Cs4Br3Cl in Im-3m by r²SCAN+D4 -> lowest optical phonon at the zone centre (negative if imaginary) 23.03 cm⁻¹, mean electronic relative permittivity 2.846, long-wavelength refractive index (mean over directions) 1.687, birefringence (extraordinary less ordinary index) 0.000
RbCa4AsO3 in P-6m2 by RPBE -> mean electron effective mass 0.41 m_e
MgSnN2 in P3m1, pressurized to 5 GPa by PET-OMAD-S (machine-learned potential) -> lowest optical phonon at the zone centre (negative if imaginary) 120.4 cm⁻¹
Ta2O5 in Pmm2, pressurized to 5 GPa by DFT-LDA -> longest distance from O to its first shell of neighbours 2.115 Å, change in volume -2.124 %
TiSnS3Se in P3m1, -1.5% biaxial strain in the (0001) plane by PBE+D3(BJ) -> energy relative to the unstrained cell 5.324 meV/atom, mean in-plane stress, positive in tension -2.505 GPa
BiCu in P63/mmc by DFT (PBE) -> lowest optical phonon at the zone centre (negative if imaginary) 53.31 cm⁻¹
WC-type NbN by r2SCAN meta-GGA (remark: doubtful: it includes the strain energy of another functional's geometry) -> energy relative to the rocksalt structure -231.4 meV/atom
ScNbS4 in P2/m, +0.75% biaxial strain in the (100) plane by DFT (PBEsol) -> density of states within about 0.2 eV of the Fermi level 0.134 states/eV per atom
ordered Ge0.25Si0.75 in Cm by DFT (PBEsol) -> lattice constant a 20.18 Å, lattice constant b 3.893 Å, lattice constant c 6.729 Å, density 3.136 g/cm³, mean distance to the nearest neighbour 2.363 Å, β of the conventional cell 109.4 °
HfMoCN in P3m1, -1% (0001) biaxial strain by DFT (PBEsol) -> volume 10.8 Å³/atom
TlBiS2 in R-3m by PET-OMAD-S (machine-learned potential) -> volume 26.1 Å³/atom; vs expt.: volume 26.59 Å³/atom (295 K, diffraction)
InAlPAs in Pmm2, -1.5% biaxial strain in the (001) plane by DFT (PBEsol) -> lowest optical phonon at the zone centre (negative if imaginary) 73.66 cm⁻¹
RuCo3Si8 in R-3m by SevenNet-0 (machine-learned potential) -> lowest optical phonon at the zone centre (negative if imaginary) 57.70 cm⁻¹
SrPbZrHfO6 in I-4 by DFT (PBE) -> density 7.718 g/cm³, mean distance to the nearest neighbour 2.208 Å, lattice constant a 5.818 Å, lattice constant c 8.396 Å, mean distance from the Hf site to its 6 nearest neighbours 2.097 Å
GaAl2PAs2 in P3m1, +2% (0001) biaxial strain by GW (G₀W₀@PBE) -> calculated smallest direct gap 1.880 eV
Zr2Mo5CrN8 in P2/m, +2.4% (001) biaxial strain by DFT (PBEsol) -> lattice constant a 5.074 Å, lattice constant b 2.950 Å, lattice constant c 11.16 Å, density 8.212 g/cm³, mean distance to the nearest neighbour 2.151 Å, shortest distance from Zr to its first shell of neighbours 2.246 Å
CuAl2 in P-3m1 by revPBE -> volume 15.0 Å³/atom; vs expt.: CuAl2 (I4/mcm): volume 14.96 Å³/atom (diffraction)
TaRu2 in Fd-3m by PET-MAD-S 1.6 (machine-learned potential) -> formation energy -0.08 eV/atom
ordered In0.75Ga0.25Se in Cmmm, +3% axial strain along [001] at fixed cross-section by r2SCAN meta-GGA -> mean distance to the nearest neighbour 2.884 Å, shortest distance from Ga to its first shell of neighbours 2.984 Å, longest distance from Ga to its first shell of neighbours 3.005 Å
HgCd3S3Se in P3m1 by DFT (PBEsol) (remark: doubtful) -> calculated band gap 0.31 eV
Ba2HfO4 in I4/mmm by MACE-MPA-0 (machine-learned potential) -> lowest optical phonon at the zone centre (negative if imaginary) 77.14 cm⁻¹
ZnB2CSi in Pmn2_1, uniaxial strain ∥ [100]: +1.2% by DFT (PBEsol) -> lattice constant a 2.915 Å, lattice constant b 10.88 Å, lattice constant c 3.945 Å, density 3.375 g/cm³, mean distance to the nearest neighbour 1.838 Å, shortest distance from Si to its first shell of neighbours 2.062 Å
PbCdSe2 in P-6m2 by rVV10 (remark: doubtful) -> density of states within about 0.2 eV of the Fermi level 0.357 states/eV per atom
Fe4SnGe7 in Amm2, +2% biaxial strain in the (100) plane by DFT-LDA -> net magnetic moment 0.46 μB/atom